First-principles data

U3Ir3In3H2 (P-62m) by r²SCAN => cell volume per atom 18.1 Å3/atom
HgTl (Pm-3m) by r²SCAN => enthalpy of formation -0.02 eV/atom
SrV<sub>2</sub>(P<sub>2</sub>)(PO<sub>4</sub>)<sub>2</sub> (C2/m) by r2SCAN+U => site magnetic moment (max.) 1.75 μ_B, J<sub>s</sub> 0.00 T, energetic preference for ferromagnetism over the lowest-lying alternative ordering -117 meV per magnetic atom
Ca<sub>3</sub>Co<sub>3</sub>Fe<sub>2</sub>O<sub>12</sub> (Ia-3d), transition: Curie by r2SCAN+U linear response => mean-field T<sub>C</sub> from linear-response exchange parameters 1220 K, paramagnetic Curie temperature θ<sub>p</sub> from linear-response theory -1357 K
SnAs4Te4 (P-3m1) by r2SCAN+rVV10 => net magnetization 0.00 μB per atom
CsTlO (C2/m) by r²SCAN => enthalpy of formation -1.08 eV/atom
MgAu<sub>2</sub> (I4/mmm) by r²SCAN => enthalpy of formation -0.47 eV/atom
Ni3SnB (Pm-3m) by r²SCAN => cell volume per atom 11.7 Å3/atom
HfNi2Be2 (I4/mmm) by r²SCAN => enthalpy of formation -0.39 eV/atom
NaCo2InS4 (P-3m1, No. 164) by r²SCAN => net magnetization 0.00 μB per atom
Sr<sub>3</sub>Nb<sub>2</sub>O<sub>8</sub> (R-3m) by HSE => cell volume per atom 15.8 Å3/atom
Ba<sub>2</sub>LaBiO<sub>6</sub> (P2<sub>1</sub>/c) by GGA-PBE => calculated smallest direct gap 1.98 eV [experimental value: Ba2LaBiO6 (C2/m): band gap = 1.6 eV (optical absorption)]